Simulation summary

compound  space group  case  method  V/N [Å³ per atom]  observed
Hf2ReRh  P4/mmm  -  PBEsol  16.9  -
SnTa3  Pm-3n, #223  under an applied pressure of 4 GPa  PBEsol  17.9  SnTa3 (Pm-3n) at ambient pressure: volume = 18.36 Å³/atom (diffraction)
Al2NiIr2MnHf2  P-4m2, #115  -  r2SCAN  14.7  -
Cr6HfP4  P-6m2, #187  -  MACE-MPA-0 (machine-learned potential)  12.4  -
ScGeTe4  Cmc2_1, #36  -  r²SCAN+rVV10  29.8  -
Ni4Co5Pt  P3m1, #156  -  r2SCAN  11.3  -
Mg3Sc2Ge  Pm, #6  -  PET-OMat-S (machine-learned potential)  21.3  -
NiBr3  R-3c  -  PBEsol  22.2  -